Formula & Space group & Case & Functional & Remark & Result & measured \\
\hline
Cd1 Hg1 S1 Se1 & P3m1 & - & WC & - & volume 27.4 Å³/atom & - \\
β-Ge3N4 & - & (0001)-plane biaxial strain: -3.6%, cell clamped out of plane & HSE06@PBE & - & theoretical smallest direct gap 4.406 eV & - \\
Ag1 Au1 & Pm & - & PBEsol & - & lattice constant a 4.992 Å; lattice constant b 2.851 Å; lattice constant c 7.071 Å; density 15.09 g/cm³; mean distance to the nearest neighbour 2.851 Å; β of the conventional cell 90.47 ° & - \\
ordered Hf0.5Zr0.5Si & Cmmm & - & PBE & doubtful & mean Fermi velocity 4.366 10⁵ m/s & - \\
SnZnTe2 & R-3m & - & PBEsol & - & formation energy -0.22 eV/atom & - \\
rutile-type SiO2 & - & - & PBE & - & theoretical smallest direct gap 5.013 eV & optical gap = 8.75 eV (single crystal, 290 K, optical absorption threshold) \\
In2GaAlSe6 & P-6m2 & - & PBEsol & doubtful & shear modulus (Hill average) 19.35 GPa; Young's modulus (Hill average) 52.80 GPa; elastic constant C11 86.14 GPa; elastic constant C12 69.28 GPa; elastic constant C13 37.37 GPa; elastic constant C33 122.3 GPa & - \\
Al1 B1 N4 Y2 & Pm & - & PET-OMat-S (machine-learned potential) & - & formation energy -1.16 eV/atom & - \\
Co3 Mn2 Ni3 & P-4m2 & uniaxially strained by -1% along [001] & PBE & doubtful & spin polarisation near the Fermi level 14.94 % & - \\
hexagonal-diamond Ge & P6_3/mmc & uniaxially strained by +3% along [11-20] & rev-vdW-DF2 & - & lowest optical phonon at the zone centre (negative if imaginary) 46.61 cm⁻¹ & - \\
SnGeSi2O8 & P3 & - & PBE & - & volume 18.3 Å³/atom & - \\
ordered Sn0.25Ge0.375Si0.375 & Cm & uniaxially strained by +1% along [100] & PBE & - & density of states within about 0.2 eV of the Fermi level 0.041 states/eV per atom; energy relative to the unstrained cell 0.866 meV/atom; uniaxial stress, positive in tension 1.157 GPa & - \\
Cu7 In1 O4 & C2/m & - & MACE-MPA-0 (machine-learned potential) & - & lowest optical phonon at the zone centre (negative if imaginary) 36.89 cm⁻¹ & - \\
Al1 O2 Rb1 & Pna2_1 & - & HSE06@PBE & - & theoretical band gap 5.37 eV & - \\
Al1 Ti1 & P-6m2 & +3% (0001) biaxial strain & PBE & - & lowest optical phonon at the zone centre (negative if imaginary) 183.0 cm⁻¹ & - \\
In1 S1 & - & 2D slab, in the InSe lattice & PET-OMAD-S (machine-learned potential) & - & lowest optical phonon at the zone centre (negative if imaginary) 42.33 cm⁻¹ & - \\
Co1 Fe4 Ni2 Pd1 & Amm2 & +3% (001) biaxial strain & PBEsol & - & density of states within about 0.2 eV of the Fermi level 0.975 states/eV per atom; spin polarisation near the Fermi level -68.26 %; largest spin moment on one atom 2.718 μB; energy relative to the unstrained cell 20.39 meV/atom; mean in-plane stress, positive in tension 8.883 GPa & - \\
Ca4 Mn2 O11 Sc2 & P4/mmm & in the Ca4Al2Mn2O11 lattice & r2SCAN & - & magnetic moment 0.32 μB/atom & - \\
Mo1 Se1 Te1 & P-3m1 & - & rVV10 & - & bulk modulus 44 GPa & - \\
ordered SnS0.5Se0.5 & Amm2 & 2 GPa & rVV10 & - & volume 25.5 Å³/atom & - \\
Al2 Ru1 Ti1 W1 & I4mm & uniaxially strained by +2% along [100], zero transverse strain & PBEsol & doubtful & energy relative to the unstrained cell 4.055 meV/atom & - \\
c-HfO2 & - & 4 GPa & PBEsol & - & theoretical smallest direct gap 3.722 eV & HfO2 (phase not stated) at ambient pressure: smallest direct gap = 5.9 eV \\
C5 Ge3 Pb5 Sn3 & P3m1 & - & rev-vdW-DF2 & - & formation energy 0.93 eV/atom & - \\
Co6 Ta1 V1 & P-6m2 & - & MS2 & - & density of states within about 0.2 eV of the Fermi level 0.701 states/eV per atom & - \\
Mo1 O5 W1 & Amm2 & - & LDA & - & formation energy -2.42 eV/atom & - \\
Al1 As6 Ga5 & Cm & +0.75% (001) biaxial strain & GFN1-xTB (tight binding) & - & volume 23.9 Å³/atom & - \\
Co1 In3 Lu2 & P6_3/mmc & uniaxially strained by +2.4% along [0001] & PBEsol & - & density of states within about 0.4 eV of the Fermi level 0.695 states/eV per atom; spin polarisation near the Fermi level 1.30 %; largest spin moment on one atom 0.278 μB; energy relative to the unstrained cell 5.311 meV/atom; uniaxial stress, positive in tension 3.472 GPa & - \\
HfZr2TaN4 & P3m1 & -1% biaxial strain in the (0001) plane & PET-OMAD-S (machine-learned potential) & - & energy relative to the unstrained cell 3.803 meV/atom; mean in-plane stress, positive in tension -5.284 GPa & - \\
vacancy-ordered double perovskite Cs2SnBr6 & Fm-3m & - & PBE+D3(BJ) & - & theoretical smallest direct gap 1.332 eV & - \\
NbO2 & C2/m & - & revTPSS & - & density of states within about 0.4 eV of the Fermi level 0.306 states/eV per atom & - \\
θ-CuGa2 & - & uniaxially strained by +1.5% along [110] & LDA & - & theoretical band gap 0.00 eV & - \\
K2 Nb1 O6 Ta1 & Fm-3m & - & HSE06 & - & theoretical smallest direct gap 3.170 eV & - \\